Q: What does DFT-HSE06 give for SrSiF₆ (strontium hexafluorosilicate) (space group R3̄m, no. 166)?
A: The theoretical least direct gap is 10.07 eV.

Task: estimate the DD-r2SCANH with spin-orbit coupling result for chalcopyrite magnesium germanium phosphide.
Answer: theoretical band gap 2.25 eV
In experiments on MgGeP2 (sphalerite, F-43m), the band gap is 2.0 eV.

Q: What does r2SCAN+U give for Co₃O₅B (space group P2/m, no. 10)?
A: The largest atomic moment is 2.58 μB, the magnetisation is 0.42 T and the lead of parallel spins over the best other order is -15 meV per magnetic atom.
When Co3O5B (Pbam) is measured, the ordered moment is 3.8 μB (for Co, the largest of four cobalt sites, at a low temperature, by neutron diffraction).

Q: What does r2SCAN+rVV10 give for CuAc₂KSe₄ (space group Cmcm, no. 63)?
A: The formation energy is -1.79 eV/atom.

Task: estimate the DFT-PBE result for V₈Zr₄N₇ (space group Cmm2, no. 35).
Answer: formation energy -1.14 eV/atom

Q: What does DFT-PBE give for YCaAsTe (space group P2₁/m, no. 11)?
A: The volume is 28.6 Å³/atom.

Q: What does r2SCAN+U give for VO2 (space group Pna21)?
A: The formation energy is -2.39 eV/atom.
As measured, VO2 (II) has a formation enthalpy of -721 kJ/mol (298 K).

Q: What does DFT-r2SCAN give for PrAu4Bi (space group F-43m) (remark: 4f moments left out)?
A: The magnetic moment is 0.00 μB/atom.

Q: What does DFT (LDA) give for TaPO₂N₂ (space group I4₁md, no. 109) (compare: mixture)?
A: The volume in LDA is 9.96 Å³ per atom and the formation energy in LDA is -1.907 eV per atom.

Q: What does DFT-PBE give for Cu₃K₂CsAs₂ (space group R3̄m, no. 166)?
A: The magnetic moment is 0.00 μB/atom.

Task: estimate the HSEsol result for Tl2HgSnTe4 (space group I-42m).
Answer: volume 31.8 Å³/atom
In the lab, Tl2HgSnTe4 (I-42m) shows a volume of 31.54 Å³/atom (175 K, diffraction).

Q: What does DFT-r2SCAN give for AgTe₃ (space group P2₁2₁2, no. 18)?
A: The magnetic moment is 0.00 μB/atom.

Task: estimate the DFT-PBEsol result for USbS (space group P4/nmm, no. 129).
Answer: PBEsol gap of the bands other than f, at the valence in the Hubbard-I limit 0.0 eV

Q: What does r2SCAN+rVV10 give for Sc₂Cu₂PbO₅ (space group C2/m, no. 12)?
A: The magnetic moment is 0.00 μB/atom.

Task: estimate the DFT-PBE result for AlTmF₆ (space group Imma, no. 74).
Answer: volume 19.0 Å³/atom

Q: What does DFT-PBE give for cubic dizirconium carbide?
A: The shear modulus is 71 GPa and the Young's modulus is 180 GPa.

Task: estimate the DFT-r2SCAN result for PdKF₃ (space group I4/mcm, no. 140).
Answer: density 4.42 g/cm³, energy above competing phases -26 meV/atom and cohesive energy 3.65 eV/atom
When PdKF3 (orthorhombic, GdFeO3 type, Pnma) is measured, the density is 4.4 g/cm³ (calculated from X-ray cell).

Task: estimate the DFT-r2SCAN result for VPSe₃ (vanadium phosphorus triselenide) (space group C2/m, no. 12).
Answer: largest atomic moment 2.36 μB, magnetisation 0.00 T and lead of parallel spins over the best other order -188 meV per magnetic atom

Task: estimate the DFT-r2SCAN result for EuPt2As2 (space group P4/nmm).
Answer: magnetic moment 0.00 μB/atom

Q: What does r2SCAN+rVV10 give for Ni(NH₃)₂I₂ (diamminenickel(II) iodide) (space group Imm2, no. 44)?
A: The density is 3.31 g/cm³ and the cohesive energy is 3.27 eV/atom.

Q: What does DFT-r2SCAN give for ScMn2Fe4Ga6 (space group Immm)?
A: The largest atomic moment is 2.92 μB, the magnetisation is 0.83 T, the size of the spin polarisation at Fermi level is 41 % and the lead of parallel spins over the best other order is 28 meV per magnetic atom.

Task: estimate the r2SCAN+U result for Mn₂BiNaO₆ (space group R3, no. 146).
Answer: formation energy -1.71 eV/atom

Task: estimate the r2SCAN+U result for FeF₃ (iron(III) fluoride) (space group R32, no. 155).
Answer: theoretical band gap 3.88 eV

Task: estimate the r2SCAN+rVV10 result for CoH₃TeO₆ (space group P6₃, no. 173).
Answer: volume 9.2 Å³/atom

Q: What does DFT-r2SCAN give for Na₃Sc₂B₃O₉ (space group R3̄c, no. 167)?
A: The volume is 12.5 Å³/atom.
In experiments on it, the volume is 12.53 Å³/atom (293 K, diffraction).

Task: estimate the DFT-r2SCAN result for SnMgGd (space group I4/mmm, no. 139).
Answer: shear modulus 39 GPa and Young's modulus 97 GPa

Task: estimate the r2SCAN+rVV10 result for SnCs₂Se₃ (space group Cmcm, no. 63).
Answer: magnetic moment 0.00 μB/atom

Q: What does DFT-r2SCAN give for Na₂HfO₃ (sodium hafnate) (space group C2/m, no. 12)?
A: The electronic permittivity by r2SCAN is 3.26.

Q: What does DFT-r2SCAN give for SrBCF (space group Cmce, no. 64)?
A: The formation energy is -1.80 eV/atom.

Task: estimate the DFT-r2SCAN result for MnNiNaO₄ (space group P2₁/m, no. 11).
Answer: magnetic moment 0.29 μB/atom

Q: What does r2SCAN+rVV10 give for Ag2AuSbTe3 (space group Cc)?
A: The formation energy is -0.06 eV/atom.

Q: What does DFT-HSE06 give for K₂Si₄S₉ (space group P1, no. 1)?
A: The theoretical band gap is 3.61 eV.